DFT results

Within revTPSS, CaSnTi₂O₆ (space group No. 123) (remark: doubtful: it includes the strain energy of another functional's geometry) is found to have a heat of formation of -2.69 eV atom⁻¹.
Within DFT (PBE), a sheet of W2Se3S (+2% uniaxial strain along a shortest lattice vector) is found to have an in-plane transverse strain of -0.409 %.
ordered NaCl₀.₈Br₀.₂ (space group No. 139) was studied in DFT (PBE), where its mean atomic volume equals 24.3 Å³ per atom.
Within DFT-LDA, LiMoPO5 (space group Pnma) is found to have a density of states N(E) averaged over approximately E_F ± 0.4 eV of 0.272 states/eV per atom, a degree of spin polarisation around E_F of 11.58 % and a highest spin moment of any atom of 0.758 Bohr magnetons.
inverse perovskite Ba₃PbO was studied in DFT (PBEsol), where its mean atomic volume equals 32.4 Å³ per atom. Experiment gives it a volume of 32.54 Å³/atom (diffraction).
A 2D slab of ordered Sb₂Se₁.₅Te₁.₅ (-1.5% biaxial strain in its plane) was studied in HSE06@PBE, where its electron affinity χ equals 4.47 eV.
Zn3SSe2 (space group Cmc21) (-4.5% biaxial strain in the (100) plane) was studied in DFT (r2SCAN), where its effective mass of electrons equals 0.15 m_e.
ordered In₀.₅Sc₀.₅N (space group No. 156) was studied in DFT (PBEsol), where its K_0 equals 139 GPa.
Within MACE-MPA-0 (machine-learned potential), V (space group No. 229) is found to have a K_0 of 185 GPa. In experiments on it, the bulk modulus is 154 GPa (single crystal, 298 K, from single-crystal elastic constants).
Within DFT (PBE), Si₈C₇Ge (space group No. 6) is found to have a lattice parameter along the a axis of 5.570 Å, a cell parameter along the b axis of 3.156 Å, a c-axis lattice parameter of 10.60 Å, a theoretical density of 3.400 g cm⁻³, a mean distance to the closest neighbouring atom of 1.928 Å and a β (conventional cell) of 90.07 degrees.
β-Ge₃N₄ (-1.5% biaxial strain in the (0001) plane) was studied in DFT (PBEsol), where its strain along the (0001) plane normal equals 0.753 %.
Within SevenNet-0 (machine-learned potential), BaCuGaP₂ (space group No. 119) (+1% uniaxial strain along [100]) is found to have a mean atomic volume of 21.1 Å³ per atom.
Ge4STe3 (space group Pm) was studied in r2SCAN+rVV10, where its d_min(S–first shell) equals 2.440 Å and its distance from S to its farthest first-shell neighbor equals 2.547 Å.
CoAl₃ (space group No. 221) (-1.2% uniaxial strain along [111]) was studied in DFT-LDA, where its mean atomic volume equals 12.8 Å³ per atom.
ordered In₀.₅Al₀.₅P (space group No. 115) (-0.8% biaxial strain in the (001) plane) was studied in DFT-LDA, where its mean atomic volume equals 22.1 Å³ per atom.
Within DFT (PBEsol), Hf₄CN₃ (space group No. 65) is found to have a density of states N(E) averaged over approximately E_F ± 0.2 eV of 0.243 states/eV per atom.
Within DFT (PBEsol), AlGaMgO₄ (space group No. 160) is found to have a lattice parameter along the a axis of 3.146 Å, a c-axis lattice parameter of 25.32 Å, a theoretical density of 4.247 g cm⁻³, a mean distance to the closest neighbouring atom of 1.928 Å, a d_min(Al–first shell) of 2.027 Å and a distance from Al to its farthest first-shell neighbor of 2.034 Å.
Within rev-vdW-DF2, PtReSe₄ (space group No. 156) is found to have a lattice parameter along the a axis of 3.621 Å, a c-axis lattice parameter of 11.41 Å, a theoretical density of 8.939 g cm⁻³, a mean distance to the closest neighbouring atom of 2.531 Å, a d_min(Re–first shell) of 2.553 Å and a distance from Re to its farthest first-shell neighbor of 2.555 Å.
Within SevenNet-l3i5+D3(BJ) (machine-learned potential), hexagonal BaH₂ is found to have a heat of formation of -0.54 eV atom⁻¹. Measurements on BaH2 (Pnma) find a formation enthalpy of -177 kJ/mol (298 K).
Within vdW-DF-cx, NbVAsP (space group No. 44) is found to have a theoretical band gap E_g of 0.00 eV.
Within PET-OMat-S (machine-learned potential), TiWCo₃Al₃ (space group No. 115) is found to have a polycrystalline shear modulus in the Voigt-Reuss-Hill approximation of 47.64 GPa, an E_Hill of 129.6 GPa, an elastic stiffness constant C11 of 175.3 GPa, an elastic stiffness constant C12 of 148.9 GPa, an elastic stiffness constant C13 of 137.3 GPa and an elastic stiffness constant C33 of 193.2 GPa.
Cd₂SbNbAs₄ (space group No. 25) was studied in optB86b-vdW, where its heat of formation equals 0.10 eV atom⁻¹.
MgV₂O₆ (space group No. 12) (at 8 GPa) was studied in mBJ (remark: doubtful), where its effective mass of electrons equals 1.67 m_e.
Within HSE06@PBE, Cs₄GaNbBr₁₂ (space group No. 166) is found to have a theoretical band gap E_g of 1.82 eV.
Within DFT (PBEsol), GeSi5N8 (space group Pm) (-3% biaxial strain in the (001) plane) is found to have an average in-plane normal stress (+ tensile, − compressive) of -14.16 GPa.
Within DFT (r2SCAN), HfNb2TiO8 (space group Pm) is found to have a d_min(O–first shell) of 1.949 Å and a distance from O to its farthest first-shell neighbor of 2.105 Å.
Within DFT-LDA, LiTi3Se6 (space group P-3m1) is found to have a density of states N(E) averaged over approximately E_F ± 0.2 eV of 0.429 states/eV per atom.
zinc-blende BP (space group F-43m) (-1.5% uniaxial strain along [111]) was studied in PET-OMat-S (machine-learned potential), where its ΔE vs. the undeformed cell equals 3.048 meV per atom and its uniaxial stress (+ tensile, − compressive) equals -5.640 GPa.
antiperovskite ZnCo₃C was studied in DFT (PBEsol), where its theoretical density equals 8.430 g cm⁻³, its mean distance to the closest neighbouring atom equals 1.996 Å, its lattice parameter along the a axis equals 3.686 Å and its avg. NN distance at the Zn site (12 neighbors) equals 2.606 Å.
HfSiO₄ (space group No. 26) was studied in DFT (PBE), where its theoretical density equals 3.682 g cm⁻³, its mean distance to the closest neighbouring atom equals 1.734 Å, its lattice parameter along the a axis equals 5.922 Å, its cell parameter along the b axis equals 7.972 Å, its c-axis lattice parameter equals 5.170 Å and its avg. NN distance at the Hf site (4 neighbors) equals 1.947 Å. When HfSiO4 (hafnon, zircon type, I41/amd) is measured, the density is 7 g/cm³.
ordered PdGe₀.₅Si₀.₅ (space group No. 99) was studied in MS2, where its mean atomic volume equals 14.7 Å³ per atom.
HfZr₂CN₂ (space group No. 107) was studied in DFT (PBE), where its lattice parameter along the a axis equals 3.257 Å, its c-axis lattice parameter equals 13.91 Å, its theoretical density equals 9.027 g cm⁻³ and its mean distance to the closest neighbouring atom equals 2.286 Å.